First-principles data

Calculations on rhombohedral Au₈Sc₇TiS₁₆ in R-3m with r²SCANh yield a maximum magnetic moment on an individual atom of 0.79 Bohr magnetons, a saturation magnetization of 0.00 T and an E(lowest non-FM order) − E(FM) of -1 meV per magnetic atom. With r²SCAN, we obtain for FeCo5Ge3 in P63/mcm a maximum magnetic moment on an individual atom of 2.84 Bohr magnetons, a saturation magnetization of 0.50 T, an abs(P(E_F)) of 36 % and an E(lowest non-FM order) − E(FM) of -21 meV per magnetic atom. With r²SCAN, we obtain for In17CrMo3O36 in P1 (remark: the magnetic order is undecided) a maximum magnetic moment on an individual atom of 2.34 Bohr magnetons, a saturation magnetization of 0.05 T and an E(lowest non-FM order) − E(FM) of 0.0 meV per magnetic atom. With r²SCAN, we obtain for orthorhombic MnTe₂ (manganese ditelluride) in Pnnm a maximum magnetic moment on an individual atom of 4.34 Bohr magnetons, a saturation magnetization of 0.00 T, an abs(P(E_F)) of 0.00 % and an E(lowest non-FM order) − E(FM) of -104 meV per magnetic atom. In the lab, MnTe2 (pyrite, Pa-3) shows an ordered moment of 5 μB (for Mn). Calculations on Ca7Ta32VO88 in P312 with r²SCAN (remark: the magnetic order is undecided) yield a maximum magnetic moment on an individual atom of 2.43 Bohr magnetons and a saturation magnetization of 0.02 T. Calculations on monoclinic KV₄O₉ in Pc with r²SCAN+U (remark: the magnetic order is undecided) yield a maximum magnetic moment on an individual atom of 0.68 Bohr magnetons, a saturation magnetization of 0.06 T and an E(lowest non-FM order) − E(FM) of -5 meV per magnetic atom. Calculations on monoclinic Ca₈ZnBeFe₆Si₁₆O₄₈ in C2 with r²SCAN+U (remark: the magnetic order is undecided) yield a maximum magnetic moment on an individual atom of 3.49 Bohr magnetons, a saturation magnetization of 0.10 T and an E(lowest non-FM order) − E(FM) of -1 meV per magnetic atom. Calculations on Ta3Cr3N in Fd-3m with r²SCAN+rVV10 yield a maximum magnetic moment on an individual atom of 0.73 Bohr magnetons, a saturation magnetization of 0.10 T and an abs(P(E_F)) of 53 %. Calculations on tetragonal Ti₅In₂Al in I4/mmm with r²SCAN (remark: the magnetic order is undecided) yield a maximum magnetic moment on an individual atom of 0.63 Bohr magnetons, a saturation magnetization of 0.00 T and an abs(P(E_F)) of 0.00 %. With r²SCAN+rVV10, we obtain for TiSn23Ge8Te32 in Cm (remark: the magnetic order is undecided) a maximum magnetic moment on an individual atom of 1.61 Bohr magnetons, a saturation magnetization of 0.01 T and an E(lowest non-FM order) − E(FM) of 0.0 meV per magnetic atom. Calculations on orthorhombic Hf₃Fe₂Si₃ in Cmcm with r²SCAN+rVV10 yield a maximum magnetic moment on an individual atom of 1.82 Bohr magnetons, a saturation magnetization of 0.00 T, an abs(P(E_F)) of 0.00 % and an E(lowest non-FM order) − E(FM) of -50 meV per magnetic atom. With r²SCAN, we obtain for tetragonal ZrVGe in I4/mmm a maximum magnetic moment on an individual atom of 1.31 Bohr magnetons, a saturation magnetization of 0.00 T, an abs(P(E_F)) of 0.00 % and an E(lowest non-FM order) − E(FM) of -50 meV per magnetic atom. With r²SCAN+rVV10, we obtain for hexagonal CeBr₂ in P6₃/mmc (remark: the magnetic order is undecided) a maximum magnetic moment on an individual atom of 1.39 Bohr magnetons, a saturation magnetization of 0.24 T and an E(lowest non-FM order) − E(FM) of 0.0 meV per magnetic atom. With r²SCAN, we obtain for rhombohedral Ti₄CO in R-3m a maximum magnetic moment on an individual atom of 0.38 Bohr magnetons, a saturation magnetization of 0.00 T, an abs(P(E_F)) of 0.00 % and an E(lowest non-FM order) − E(FM) of -15 meV per magnetic atom. Calculations on NiRhGa in C2/m with r²SCAN yield a maximum magnetic moment on an individual atom of 0.77 Bohr magnetons, a saturation magnetization of 0.19 T, an abs(P(E_F)) of 31 % and an E(lowest non-FM order) − E(FM) of 26 meV per magnetic atom. With r²SCAN, we obtain for clinopyroxene MgFeSi2O6 in C2/c (remark: the magnetic order is undecided) a maximum magnetic moment on an individual atom of 3.45 Bohr magnetons, a saturation magnetization of 0.46 T and an E(lowest non-FM order) − E(FM) of -3 meV per magnetic atom. With r²SCANh, we obtain for orthorhombic LaTi₇O₁₆ in Immm a maximum magnetic moment on an individual atom of 0.42 Bohr magnetons, a saturation magnetization of 0.00 T and an E(lowest non-FM order) − E(FM) of -40 meV per magnetic atom. Calculations on Ce5Ga2Ge in I4/mcm with r²SCAN (remark: the magnetic order is undecided) yield a maximum magnetic moment on an individual atom of 1.23 Bohr magnetons, a saturation magnetization of 0.39 T, an abs(P(E_F)) of 43 % and an E(lowest non-FM order) − E(FM) of 1 meV per magnetic atom. Calculations on rhombohedral Mg₈Sc₁₅NbO₃₂ in R-3m with PBE0 (remark: the magnetic order is undecided) yield a maximum magnetic moment on an individual atom of 0.89 Bohr magnetons and a saturation magnetization of 0.03 T. Calculations on trigonal Zn₂Fe(PO₄)₂ in P-3 with r²SCAN+U (remark: the magnetic order is undecided) yield a maximum magnetic moment on an individual atom of 3.54 Bohr magnetons, a saturation magnetization of 0.30 T and an E(lowest non-FM order) − E(FM) of 0.0 meV per magnetic atom. With r²SCAN+U, we obtain for monoclinic Sr₇Cu₁₆MgO₂₄ in C2 a maximum magnetic moment on an individual atom of 0.59 Bohr magnetons and a saturation magnetization of 0.00 T. With r²SCAN, we obtain for La3CuGe3 in Imm2 a maximum magnetic moment on an individual atom of 0.20 Bohr magnetons, a saturation magnetization of 0.00 T, an abs(P(E_F)) of 0.00 % and an E(lowest non-FM order) − E(FM) of -4 meV per magnetic atom. Calculations on tetragonal ScTiSn in I4/mmm with r²SCAN yield a maximum magnetic moment on an individual atom of 1.07 Bohr magnetons, a saturation magnetization of 0.31 T, an abs(P(E_F)) of 51 % and an E(lowest non-FM order) − E(FM) of 31 meV per magnetic atom. With r²SCAN, we obtain for cubic Mn₃Co₄Si in Im-3m a maximum magnetic moment on an individual atom of 3.05 Bohr magnetons, a saturation magnetization of 1.70 T, an abs(P(E_F)) of 93 % and an E(lowest non-FM order) − E(FM) of 98 meV per magnetic atom. With r²SCAN, we obtain for orthorhombic Co₇Ni₃ in Amm2 a maximum magnetic moment on an individual atom of 1.96 Bohr magnetons, a saturation magnetization of 1.62 T, an abs(P(E_F)) of 60 % and an E(lowest non-FM order) − E(FM) of 97 meV per magnetic atom. With r²SCAN, we obtain for orthorhombic NbFeAl in Amm2 a maximum magnetic moment on an individual atom of 2.43 Bohr magnetons, a saturation magnetization of 0.26 T, an abs(P(E_F)) of 25 % and an E(lowest non-FM order) − E(FM) of -37 meV per magnetic atom. With r²SCAN, we obtain for trigonal Fe₆Ga₂Al in P-3m1 a maximum magnetic moment on an individual atom of 2.78 Bohr magnetons, a saturation magnetization of 1.56 T, an abs(P(E_F)) of 65 % and an E(lowest non-FM order) − E(FM) of 35 meV per magnetic atom. With r²SCAN, we obtain for orthorhombic WFeB in Pnma a maximum magnetic moment on an individual atom of 2.00 Bohr magnetons, a saturation magnetization of 0.00 T, an abs(P(E_F)) of 0.00 % and an E(lowest non-FM order) − E(FM) of -65 meV per magnetic atom. Measurements on it find an ordered moment of 0.8 μB (for Fe, 8 K, neutron powder diffraction). Calculations on monoclinic Mn₅Si in C2/m with r²SCAN yield a maximum magnetic moment on an individual atom of 3.44 Bohr magnetons, a saturation magnetization of 0.08 T and an abs(P(E_F)) of 38 %. Calculations on monoclinic Sc₈CoNi₂ in C2/m with r²SCAN (remark: the magnetic order is undecided) yield a maximum magnetic moment on an individual atom of 1.08 Bohr magnetons, a saturation magnetization of 0.01 T, an abs(P(E_F)) of 22 % and an E(lowest non-FM order) − E(FM) of 1 meV per magnetic atom. With revTPSS, we obtain for tetragonal MnNi₄ in I4/m (remark: the magnetic order is undecided) a maximum magnetic moment on an individual atom of 3.17 Bohr magnetons, a saturation magnetization of 1.27 T, an abs(P(E_F)) of 64 % and an E(lowest non-FM order) − E(FM) of 1 meV per magnetic atom. In the lab, Ni0.8Mn0.2 (alloy) shows an ordered moment of 0.98 μB (for Mn, 96 K, in 20 kOe field, neutron diffuse scattering) and a saturation moment per atom of 0.43 μB (96 K, at elevated temperature, not extrapolated to 0 K, magnetization). With r²SCAN+U, we obtain for low-temperature clinopyroxene LiVSi₂O₆ a maximum magnetic moment on an individual atom of 1.50 Bohr magnetons, a saturation magnetization of 0.00 T and an E(lowest non-FM order) − E(FM) of -16 meV per magnetic atom.